Calculated properties

crystal	symmetry	case	theory	remark	result	experiment
Pb2SeTe	R-3m, No. 166	-	HSE06 hybrid DFT	-	theoretical E_g (direct) 0.967 eV	PbSe0.5Te0.5 (alloy, Fm-3m): band gap = 0.3 eV (300 K, optical gap)
TaNbCo4B4	Cmmm, No. 65	-	DFT-LDA	-	DOS within ~0.4 eV of E_F 0.613 states/eV per atom	-
TaTiW	Imma, No. 74	-	SCAN	doubtful: it includes the strain energy of another functional's geometry	formation enthalpy 0.0 eV per atom	-
Hg2Te2Se3S	Cm, No. 8	-	HSE06+D3(BJ)	-	theoretical E_g (direct) 1.082 eV	-
MgFeF6	R-3, No. 148	-	DFT (PBEsol)	doubtful: two programs disagree under PBEsol	DOS within ~0.2 eV of E_F 0.572 states/eV per atom; spin polarisation near the Fermi level 99.28 %	-
In3Al2P2As3	R3m, No. 160	+1% biaxial strain in the (0001) plane, other dimensions held	HSE06 hybrid DFT	-	theoretical band gap E_g 1.2 eV	-
L12 trinickel silicide	-	-1% uniaxial strain along [110]	PET-OMAD-S (machine-learned potential)	without LO-TO splitting	highest-frequency Γ mode without LO–TO splitting 344 cm-1	-
GaBNSb	P3m1, No. 156	+3.6% biaxial strain in the (0001) plane	DFT (PBEsol)	doubtful	c-axis unscreened plasma energy 1.807 eV; ρ_0 × λ (∥ c) 78.20 10⁻¹⁶ Ω m²	-
Ag2AlAsS4	P1, No. 1	-	DFT-LDA	-	electron effective mass m* 0.45 m₀	-
PdAu2In4	R-3m, No. 166	-	DFT (PBEsol)	without LO-TO splitting	highest-frequency Γ mode without LO–TO splitting 183 cm-1	-
HfCuGaAl	Pmmm, No. 47	-	r2SCAN meta-GGA	-	lattice parameter a 3.916 Å; cell length b 3.948 Å; lattice parameter c 4.051 Å; ρ_calc 8.981 g cm⁻³; mean NN distance 2.780 Å	-
Pt8Cu2ZnHg	I4/mmm	-	MACE-MPA-0 (machine-learned potential)	without LO-TO splitting	highest-frequency Γ mode without LO–TO splitting 197 cm-1	-
HgZn4Se3Te2	Imm2, No. 44	-	DFT (PBEsol)	-	softest optical mode frequency at q = 0 (negative if unstable) 22.71 cm-1; mean κ_lat (T = 300 K) 2.531 W/(m·K); orientation-averaged phonon thermal conductivity at 300 K for isotopically pure material 2.581 W/(m·K)	-
CaZnOTe	P6_3mc, No. 186	-	SevenNet-0+D3(BJ) (machine-learned potential)	-	average volume per atom 21 Å³/atom	-
Cs2BrClF4	P2/m, No. 10	-	DFT (PBEsol)	-	mean high-frequency relative permittivity 2.315; direction-averaged n(0) 1.522	-
Li4HgSb2	R-3m, No. 166	-	r2SCAN meta-GGA	-	hole conductivity effective mass (directional harmonic mean) 0.457 m₀	-